r2SCAN+rVV10 run on KSrTiTaO6 (Cm) finished: volume = 12 Å³/atom
r2SCAN+rVV10 run on Nd2MnTe7 (Cmcm) finished: volume = 32 Å³/atom
r2SCAN run on MgHf2N3 (Immm) finished: volume = 11 Å³/atom
r2SCAN run on LiOCN (R3m) finished: volume = 11 Å³/atom
r2SCAN+rVV10 run on NaLiMgTe2 (P3m1) finished: volume = 28 Å³/atom
r2SCAN+rVV10 run on C17H50Br (P1) finished: volume = 9 Å³/atom
r2SCANh run on MoSi2 (P6_222) finished: volume = 13 Å³/atom [expt.: MoSi2 (I4/mmm): volume = 13.42 Å³/atom (diffraction)]
r2SCAN run on AlP (Iba2) finished: volume = 21 Å³/atom
LDA run on ThIrSn (P-62m) finished: volume = 22 Å³/atom
r2SCAN+rVV10 run on K3SbTe3 (P2_13) finished: volume = 39 Å³/atom [expt.: volume = 40.09 Å³/atom (diffraction)]
HSE06 run on ordered Hf0.25Ti0.75O2 (P2) finished: volume = 11 Å³/atom
r2SCAN run on HgSiN2 (I-42d) finished: volume = 12 Å³/atom
r2SCAN+rVV10 run on W4Mo3Te6S8 (P-3) finished: volume = 22 Å³/atom
r2SCAN+D4 run on Y2Bi2Te3 (R-3m) finished: volume = 36 Å³/atom
r2SCAN run on InTiS2 (P6_3/mmc) finished: volume = 21 Å³/atom
r2SCAN run on BaSrLa2Sc2HfRu2As2O8 (I4mm) finished: volume = 15 Å³/atom
r2SCAN run on La2AlI2 (P-3m1) finished: volume = 39 Å³/atom
HSE06 run on Cu2BeSiS4 (I-4) finished: volume = 17 Å³/atom
r2SCAN run on RbCuS2 (Cmcm) finished: volume = 31 Å³/atom
r2SCANh run on PtSbAs (Pca2_1) finished: volume = 20 Å³/atom
PBEsol run on Mg3SnBr3 (Pm-3m) finished: volume = 26 Å³/atom
r2SCAN run on AlTaO4 (I4_1/a) finished: volume = 10 Å³/atom [expt.: AlTaO4 (C2/m): volume = 11.73 Å³/atom (diffraction)]
r2SCAN run on ScCoB2 (Pnma) finished: volume = 10 Å³/atom
r2SCAN run on Cd3Te2S (P31m) finished: volume = 32 Å³/atom